{"compound": "yttrium niobate (YNbO4)", "space_group": "Cmcm, #63", "method": "r²SCAN", "formation energy from the elements [eV per atom]": -3.29}
{"compound": "BiCuSeTe", "space_group": "R-3m, #166", "method": "GAM", "volume per atom [Å³ per atom]": 30.5}
{"compound": "In4PAsSb2", "space_group": "R3m", "system": "at 2 GPa", "method": "MACE-MPA-0+D3(BJ) (machine-learned potential)", "volume per atom [Å³ per atom]": 29.7}
{"compound": "Cs4SiGeS6", "space_group": "Cm", "method": "optB88-vdW", "formation energy from the elements [eV per atom]": -1.27}
{"compound": "WPt2", "space_group": "Cmcm, #63", "method": "DFT-LDA", "DOS within ~0.2 eV of EF [states/eV per atom]": 0.421}
{"compound": "TiFe2Pb", "space_group": "Fm-3m, #225", "method": "HSE", "volume per atom [Å³ per atom]": 13.9}
{"compound": "Ti2Rh", "space_group": "I4/mmm, #139", "system": "-3.6% biaxial strain in the (001) plane", "method": "PET-OMAD-S (machine-learned potential)", "remark": "without LO-TO splitting", "maximum zone-center phonon frequency (no LO-TO splitting) [cm⁻¹]": 342}
{"compound": "IrCd2", "space_group": "Fm-3m", "method": "r²SCAN", "DOS within ~0.2 eV of EF [states/eV per atom]": 0.404, "avg. Fermi velocity vF [10⁵ m/s]": 6.422, "isotropically averaged Drude plasma energy [eV]": 5.128, "bulk resistivity × MFP, directional mean [10⁻¹⁶ Ω m²]": 14.70}
{"compound": "BaSrCuAs2", "space_group": "Cmc2_1, #36", "system": "+3% shear strain between [001] and [010]", "method": "AM05", "DOS within ~0.2 eV of EF [states/eV per atom]": 0.625, "elastic strain energy [meV atom⁻¹]": 1.584, "shear stress τ [GPa]": 0.616}
{"compound": "LaSO", "space_group": "Cmce, #64", "method": "PET-MAD-S 1.6+D3(BJ) (machine-learned potential)", "lattice thermal conductivity at 300 K, averaged over x, y and z [W/m-K]": 8.510, "average lattice thermal conductivity of the isotopically pure crystal at 300 K [W/m-K]": 8.525}
{"compound": "ZnCN2", "space_group": "I-42d", "lab value": "volume 13.16 Å³/atom (293 K, diffraction)", "method": "PET-OMat-S (machine-learned potential)", "volume per atom [Å³ per atom]": 13.6}
{"compound": "In2Ga3P4Sb", "space_group": "Cm, #8", "method": "GGA-PBEsol", "average electron effective mass [m_0]": 0.06}